DFT results

Calculations on Ge₂HgPdY [No. 119] with HSE06 yield a wavenumber of the lowest-lying optical phonon at the Brillouin zone centre (negative if imaginary) of 52.25 cm^-1.

Calculations on Co₆Sc₄TiV [No. 12] with r2SCAN (remark: doubtful) yield a wavenumber of the lowest-lying optical phonon at the Brillouin zone centre (negative if imaginary) of 112.1 cm^-1.

With r2SCAN, we obtain for Li₂NbO₆Ta [No. 38] (remark: doubtful) an electron effective mass m* of 3.05 m₀.

With r2SCAN, we obtain for AsGa₂In₂P₃ [No. 25] a volumetric mass density of 4.737 g/cm³, an average distance from each atom to its closest neighbor of 2.441 Å, a unit-cell parameter a of 4.033 Å, a unit cell dimension b of 4.046 Å, a c-axis length of 11.54 Å and a mean P-site bond distance (CN = 4) of 2.469 Å.

Calculations on N₄TiZr₇ [No. 44] with LDA (remark: doubtful: it includes the strain energy of another functional's geometry) yield a mixing energy relative to Zr₂N and Ti₂N in the P42/mnm structure of 26.57 meV atom⁻¹.

Calculations on Al₄FeGe₂La [No. 166] with r2SCAN (remark: without LO-TO splitting) yield an ω_max(Γ) of 336 cm^-1.

With PBEsol, we obtain for β-tin [No. 141] (-3% uniaxial strain along [110]) an atomic volume of 26.6 A^3/atom. In the lab, unstrained Sn (I41/amd) shows a volume of 27.06 Å³/atom (298 K, diffraction).

With optB86b-vdW, we obtain for Sc2Pt4ZnCd [Cmmm] a density of electronic states g(E) within roughly 0.4 eV on either side of the Fermi level of 0.345 states/eV per atom.

Calculations on stannite Ag₂CoS₄Sn (-1.6% biaxial strain in the (100) plane) with r2SCAN yield an atomic volume of 22.3 A^3/atom.

With LAK, we obtain for RhAg2Zn4 [I4/mmm] (remark: doubtful: it includes the strain energy of another functional's geometry) a ΔHf of -0.09 eV per atom.

With r2SCAN, we obtain for As₂Ga₃In₂Sb₃ [No. 160] a wavenumber of the lowest-lying optical phonon at the Brillouin zone centre (negative if imaginary) of 30.58 cm^-1.

Calculations on A15 Nb₃Rh with PBEsol yield a Poisson's ratio (Voigt–Reuss–Hill average) of 0.315, a longitudinal sound velocity vl (polycrystalline) of 6.008 km s⁻¹, a shear sound speed (polycrystalline) of 3.121 km s⁻¹ and a Debye temperature from elastic constants of 407.4 K.